First-principles data

r²SCAN gives scandium(III) telluride (Fddd) (biaxially strained by +1% in the (100) plane) an atomic volume of 30.8 Å3/atom. As measured, unstrained Sc2Te3 (Fddd) has a volume of 29.41 Å³/atom (298 K, diffraction).
r²SCAN gives LiCdInSe3 (Cm) (+2% biaxial strain in the (010) plane) an atomic volume of 27.8 Å3/atom.
PET-OMat-S+D3(BJ) (machine-learned potential) gives Y2InAlN4 (C2/m) an atomic volume of 12.4 Å3/atom.
r²SCAN gives TaNb10 (C2/m) (biaxially strained by +1% in the (001) plane) an atomic volume of 18.1 Å3/atom.
GGA-PBEsol predicts that Cu4Ge2Se3S3 (Pmm2) (Pmm2 order with 50% unlike pairs) has an atomic volume of 19.9 Å3/atom.
GGA-PBEsol gives MnCu2Zn (P4/mmm) (biaxially strained by -0.5% in the (001) plane) an atomic volume of 12.1 Å3/atom.
HSE12s gives AuIn2 (I4/mcm) an atomic volume of 22.3 Å3/atom. As measured, AuIn2 (Fm-3m) has a volume of 22.91 Å³/atom (diffraction).
AM05 gives CuAuAgSn2 (P3m1) an atomic volume of 19.9 Å3/atom.
LDA predicts that zinc-blende ZnS (F-43m) has an atomic volume of 18.5 Å3/atom. In the lab, it shows a volume of 19.84 Å³/atom (diffraction).
PET-OMat-S (machine-learned potential) gives copper germanium sulfide (Cm) (Imm2 atomic arrangement) an atomic volume of 18.8 Å3/atom.
GGA-PBEsol gives C40 titanium disilicide (under 1.5 GPa pressure) an atomic volume of 13.7 Å3/atom. Experiment gives TiSi2 (Fddd) at ambient pressure a volume of 14.14 Å³/atom (diffraction).
MACE-MPA-0 (machine-learned potential) gives Mo5Co (C2/m) an atomic volume of 15.1 Å3/atom.
SevenNet-l3i5 (machine-learned potential) predicts that PtPdNi2SiGe3 (Pm) (-1.6% uniaxial strain along [001]) has an atomic volume of 14.8 Å3/atom.
optPBE-vdW predicts that Hg4PbSe4Te (Imm2) has an atomic volume of 34.4 Å3/atom.
GGA-PBEsol predicts that Cs2NaGaBr6 (Fm-3m) has an atomic volume of 31.9 Å3/atom.
GGA-PBEsol predicts that ordered Si2.5Ge0.5C2 (Imm2) has an atomic volume of 11.8 Å3/atom.
r²SCAN predicts that LaCo2Ge2 (I4/mmm) has an atomic volume of 17.0 Å3/atom.
rMS-RPBEl predicts that TiWN (P4/nmm) has an atomic volume of 12.0 Å3/atom.
SevenNet-l3i5+D3(BJ) (machine-learned potential) predicts that CaTe2O5 (C2/c) has an atomic volume of 16.3 Å3/atom. Experimentally, CaTe2O5 (P21/c) has a volume of 16.87 Å³/atom (293 K, diffraction).
GGA-PBEsol predicts that FePd8Cu2 (C2/m) (+1% biaxial strain in the (001) plane) has an atomic volume of 14.0 Å3/atom.
GAM predicts that wurtzite cadmium selenide has an atomic volume of 31.5 Å3/atom. As measured, CdSe (P63mc) has a volume of 28.05 Å³/atom (diffraction).
GGA-PBEsol gives Ag5Al2 (I4/mmm) (at 7.5 GPa) an atomic volume of 15.3 Å3/atom.
r²SCAN predicts that ordered Cd0.375Zn0.625Te (R3m) has an atomic volume of 31.0 Å3/atom.
GGA-PBEsol gives ruthenium dioxide (C2/m) (biaxially strained by -0.5% in the (001) plane) an atomic volume of 11.0 Å3/atom. Experiment gives unstrained RuO2 (P42/mnm) a volume of 10.45 Å³/atom (diffraction).